DFT results

[SevenNet-l3i5+D3(BJ) (machine-learned potential)] ferroelectric LiNbO3 (R3c): atomic volume = 11 A^3/atom [lab value: volume = 10.63 Å³/atom (293 K, diffraction)]
[GW (G0W0 from PBE)] MgH4ZnO4 (P2/m), ε_biax = +2.4% in the (100) plane: computed band gap = 5.4 eV
[GGA-PBE] fcc yttrium (Fm-3m): bulk modulus B = 39 GPa [lab value: Y (P63/mmc): bulk modulus = 41.2 GPa (298 K)]
[GGA-PBE] Sc5BN6 (R32): computed smallest valence-to-conduction band gap at the same k-point = 2.075 eV
[GGA-PBEsol] AlB3As4 (P-43m), ε_biax = -1.5% in the (001) plane: harmonic average of the effective mass of holes over crystal directions = 0.224 mₑ, strain-induced change in total energy = 5.429 meV per atom, average in-plane normal stress (+ tensile, − compressive) = -3.521 GPa
[r²SCAN] Al2GaLaSb4 (Cm): ρ = 5.037 g/cc, ⟨dNN⟩ = 2.715 Å, cell length a = 15.36 Å, cell parameter along the b axis = 4.490 Å, lattice parameter c = 7.171 Å, conventional unit-cell parameter β = 92.11 degrees
[HSE03] ScB2AlN4 (P-42m): computed band gap = 3.2 eV
[HSE06@PBE] RbLiBi2O4 (C2): computed smallest valence-to-conduction band gap at the same k-point = 3.380 eV
[GGA-PBEsol] SnSi7C8 (Pm), shear strain of +4.5% between the [010] and [100] directions: harmonic average of the effective mass of holes over crystal directions = 0.701 mₑ, strain-induced change in total energy = 11.51 meV per atom, shear stress component = 7.457 GPa
[r²SCAN] AlGa2Sc3N6 (Cm), at p = 12 GPa: harmonic average of the effective mass of holes over crystal directions = 0.598 mₑ
[r²SCAN] Sr2TiMoO6 (I4/m), +2% biaxial strain in the (110) plane: computed band gap = 0.0 eV
[GGA-PBEsol] In2AgLiSe4 (I-4): computed smallest valence-to-conduction band gap at the same k-point = 0.765 eV
[GGA-PBE] SrBrI, nanosheet: effective mass of electrons = 0.68 mₑ
[PET-MAD-S 1.6 (machine-learned potential)] MoW3O12 (Pmm2), ε_biax = -1.6% in the (001) plane: strain-induced change in total energy = 8.268 meV per atom, average in-plane normal stress (+ tensile, − compressive) = -5.902 GPa
[DFT-LDA] Sn4S5Se3 (Cm): computed smallest valence-to-conduction band gap at the same k-point = 0.747 eV [lab value: SnS1.25Se0.75 (alloy, P-3m1): optical gap = 1.71 eV (300 K, piezoreflectance)]
[GGA-PBE] ScNa3I6 (Fm-3m), at p = 3 GPa: cell length a = 11.36 Å, ρ = 3.969 g/cc, ⟨dNN⟩ = 3.046 Å, shortest Na–neighbor distance in the first coordination shell = 2.886 Å, longest Na–X distance (X = first-shell neighbor) = 4.016 Å, volumetric strain = -13.83 %
[GGA-PBE] Cs3CoF6 (Fm-3m) (remark: not the ground state): atomic volume = 22 A^3/atom
[WC] CsCl-type lithium auride: atomic volume = 14 A^3/atom
[CHGNet 0.3.0 (machine-learned potential)] cadmium metastannate (CdSnO3) (R32), +1.6% biaxial (11-20) strain at constant perpendicular cell length: strain-induced change in total energy = 4.757 meV per atom, average in-plane normal stress (+ tensile, − compressive) = 3.604 GPa
[revPBE] Ti2ZrHfSi2Ge2 (Pm): computed band gap = 0.0 eV
[PET-OMat-S (machine-learned potential)] AgNiCo10 (P3m1): second-order elastic constant C44 = 57.84 GPa, ν (Hill average) = 0.306, longitudinal wave speed cL in a polycrystal = 5.473 km/s, transverse wave speed cT in a polycrystalline solid = 2.892 km/s, elastic Debye temperature θD = 426.9 K
[PET-OMat-S (machine-learned potential)] Sn2AlLiP4 (I-4): atomic volume = 23 A^3/atom
[r²SCAN] VCuGe2O6 (C2/c): maximum site-projected spin moment = 2.060 Bohr magnetons
[PET-MAD-S 1.6 (machine-learned potential)] Tl2TeCl6 (Fm-3m), uniaxially strained by -1% along [001] (remark: without LO-TO splitting): top zone-centre optical mode = 303 cm-1